Simulation summary

corundum-type titanium sesquioxide, (0001) surface plane, t_film = 7.0 Å | DFT-PBE | work function Φ: 2.50 eV; vs experiment: Ti2O3 (R-3c): work function 3.9 eV (single crystal, (10-12) face, UHV cleaved)
CrNbC2, (11-20)-oriented film, slab thickness of about 7 Å, indexed in the ordered cell, Cr atoms nearest the surface replaced with Zr | DFT-PBE (remark: doubtful) | work function Φ: 3.41 eV
hexagonal HfMoN2 (space group No. 187), (11-20) surface plane, t_film = 9.0 Å | DFT-PBEsol | work function Φ: 2.95 eV
trigonal TiMoN2 (space group No. 164), (10-10) surface plane, t_film = 9.7 Å | DFT (LDA) | work function Φ: 4.50 eV
MnP-type PtGe (space group Pnma), (001) surface, 6.0 Å film | DFT (LDA) | work function Φ: 4.87 eV
cubic palladium (space group No. 225), (1 1 1) surface plane, t_film = 11.4 Å | DFT-PBE | work function Φ: 5.24 eV; vs experiment: work function 5.55 eV ((111) face)
TaN (space group P63/mmc), (10-10) surface, 10.0 Å film | DFT-PBEsol | work function Φ: 4.41 eV; vs experiment: TaN (phase not stated): work function 4.3 eV (film, approximate, gate metal)
monoclinic ordered Hf0.5Ti0.5Se2 (space group No. 12), freestanding sheet, number of layers: 1 | PBE+D3(BJ) | work function Φ: 5.23 eV
cubic ZrPtGe (space group No. 216), (1 1 0) surface plane, t_film = 6.5 Å | DFT-r2SCAN | work function Φ: 4.04 eV
ZrPtSi (space group Pnma), (010) surface, 5.9 Å film | DFT-PBE | work function Φ: 4.39 eV
L10 PdZn (space group P4/mmm), (101) surface, 17.7 Å film | DFT-r2SCAN | work function Φ: 4.69 eV
rhombohedral AgCrSeTe (space group No. 160), (11-20) surface plane, t_film = 3.8 Å | DFT-PBEsol | work function Φ: 4.63 eV
Mg2CdO3 (space group P-3m1), (10-10) surface, 5.3 Å film | DFT (LDA) | work function Φ: 2.99 eV
orthorhombic W2MoGe2Si4 (space group No. 44), (0 1 0) surface plane, t_film = 19.6 Å | DFT-r2SCAN | work function Φ: 4.93 eV
rhombohedral antimony, (11-20) surface plane, t_film = 17.5 Å | DFT-PBE | work function Φ: 4.33 eV; vs experiment: Sb (R-3m): work function 4.7 eV
MoReS2Se2 (space group Cm), sheet, 2 layers | rev-vdW-DF2 (remark: doubtful) | work function Φ: 4.21 eV